{"compound": "Cd2Mn2SSe3", "space_group": "P1", "method": "CAM-B3LYP", "computed Eg [eV]": 5.0}
{"compound": "Ag4Co3IrTe8", "space_group": "R-3m", "system": "(0001) in-plane biaxial strain of -3%, no out-of-plane cell relaxation", "method": "r2SCAN", "density of states within about 0.4 eV of the Fermi energy [states/eV per atom]": 0.364, "strain energy Es [meV per atom]": 19.74, "average in-plane stress (σxx + σyy)/2 (tensile > 0) [GPa]": -4.228}
{"compound": "BaNiP4Pd", "space_group": "I-4m2", "system": "-1% uniaxial deformation along [100]", "method": "PBEsol", "computed Eg [eV]": 0.0}
{"compound": "Ba2MnO3", "space_group": "P-3m1", "system": "at a pressure of 4 GPa", "method": "r2SCAN", "cell volume per atom [Å³ per atom]": 17, "experimental value": "Ba2MnO3 (Cc) at ambient pressure: volume 17.88 Å³/atom (diffraction)"}
{"compound": "Ba2GaNbO6", "space_group": "P4/mmm", "system": "-1.6% uniaxial strain along [100]", "method": "r²SCAN+D3(BJ)-ATM", "remark": "doubtful", "reciprocal of the direction-averaged inverse hole effective mass [m_0]": 1.447}
{"compound": "Fe2Ni9Pd", "space_group": "P4/mmm", "method": "MACE-MPA-0 (machine-learned potential)", "remark": "without LO-TO splitting", "ω_max(Γ) [cm-1]": 258}
{"compound": "S3SeSn2", "space_group": "C2/m", "method": "CHGNet 0.3.0+D3(BJ) (machine-learned potential)", "cell volume per atom [Å³ per atom]": 23}
{"compound": "PdRhV2", "space_group": "P4/mmm", "method": "r2SCAN", "ρ [g cm⁻³]": 9.468, "mean NN distance [Å]": 2.646, "cell length a [Å]": 2.686, "c-axis length [Å]": 7.563, "avg. NN distance at the Pd site (12 neighbors) [Å]": 2.715}
{"compound": "CdI4Nb", "space_group": "C2/m", "system": "+0.75% [001]/[010] shear strain", "method": "r²SCAN+D3(BJ)", "mean NN distance [Å]": 2.855, "distance from cadmium to the closest atom in its first coordination shell [Å]": 3.026, "longest Cd–X distance (X = first-shell neighbor) [Å]": 3.070}
{"compound": "Hf3CdC", "space_group": "Cmcm", "method": "r2SCAN", "computed Eg [eV]": 0.0}
{"compound": "inverse perovskite Ca3OSn", "method": "optB88-vdW", "computed Eg [eV]": 0.0}
{"compound": "AgCu2S2O10", "space_group": "C2/m", "system": "-3% uniaxial strain along [010]", "method": "PET-OMat-S (machine-learned potential)", "cell volume per atom [Å³ per atom]": 13}